Computed values

Hf₂ScNaO₆ in I-42m, No. 121 (at 4 GPa) was studied in CHGNet 0.3.0 (machine-learned potential), where its atomic volume equals 12 Å³/atom.
CoRh in P-6m2, No. 187 (under biaxial strain of +1% in the (0001) plane) was studied in PET-OMat-S (machine-learned potential), where its atomic volume equals 13 Å³/atom.
Within PET-OMAD-S (machine-learned potential), Ti₃TaSi₄ in Pm, No. 6 is found to have an atomic volume of 15 Å³/atom.
Within PBE+U, BiMn₂NaO₄ in P4/nmm, No. 129 is found to have an atomic volume of 16 Å³/atom.
Pt2PbSi in Pmc21 was studied in PET-MAD-S 1.6 (machine-learned potential), where its atomic volume equals 20 Å³/atom.
Within PET-MAD-S 1.6 (machine-learned potential), WTiO4 in Pmn21 is found to have an atomic volume of 11 Å³/atom.
Mg₄EuSrSb₄ in P2/m, No. 10 was studied in PET-OMat-S (machine-learned potential), where its atomic volume equals 30 Å³/atom.
FeSi-type RuGe was studied in DFT (PBEsol), where its atomic volume equals 14 Å³/atom.
Within DFT (PBEsol), GaScLa₂O₆ in Fm-3m, No. 225 (at 15 GPa) is found to have an atomic volume of 11 Å³/atom.
Within PET-OMat-S (machine-learned potential), AlAg₂Li in Fm-3m, No. 225 is found to have an atomic volume of 16 Å³/atom. Measurements on it find a volume of 15.74 Å³/atom (diffraction).
B2 PdTi in Pm-3m was studied in EAM (force field), where its atomic volume equals 17 Å³/atom. In the lab, it shows a volume of 16.08 Å³/atom (diffraction).
Within PET-OMAD-S (machine-learned potential), Mg₄SSeTe₂ in Imm2, No. 44 is found to have an atomic volume of 22 Å³/atom.